Computed values

Mg2SnSiN4 in I-4, (001) in-plane biaxial strain of -4.5%
functional: DSH
theoretical band gap: 4.22 eV

COSe in R3m, fixed COS cell
functional: GW (G0W0 from HSE06)
theoretical band gap: 7.56 eV

RbNbO3 in R3m, fixed KNbO3 cell
functional: r2SCAN
theoretical band gap: 2.71 eV

beta-InSe
functional: B1WC
theoretical band gap: 1.27 eV
measured: band gap 1.34 eV (as the energy of the lowest free exciton, at 17 K, by optical absorption, on a single crystal)

Ca2ScO3F in P4/nmm
functional: DD-r²SCANH
theoretical band gap: 6.56 eV

Ta4Os in I4/m
functional: mBEEF
theoretical band gap: 0.00 eV

Ag2Ni5 in I4/mmm
functional: r2SCAN
theoretical band gap: 0.00 eV

RuPtCuAl in F-43m
functional: MVS
theoretical band gap: 0.00 eV

Ag2MoTe4 in I-42m
functional: rev-vdW-DF2
theoretical band gap: 0.22 eV

MnPt2Ni3 in Pmmm, under 4 GPa
functional: r2SCAN
theoretical band gap: 0.00 eV

BaAlTe2F in P4/mmm, fixed BaScTe2F cell
functional: TASK
theoretical band gap: 0.00 eV

Cs2LuScSe4 in R-3m
functional: r²SCAN+rVV10+SOC
theoretical band gap: 1.68 eV

La2Cu2O5 in Pbam, (100) in-plane biaxial strain of +1.6%
functional: PBEsol
theoretical band gap: 0.00 eV

Al2S3 in Pna21
functional: DD-r²SCANH
theoretical band gap: 3.15 eV
measured: Al2S3 (wurtzite): band gap 4.1 eV (298 K)

Hg3ZnS3Te in Pm
functional: PBEsol
theoretical band gap: 0.00 eV

Ga4AlP2As3 in Imm2
functional: r2SCAN
theoretical band gap: 1.58 eV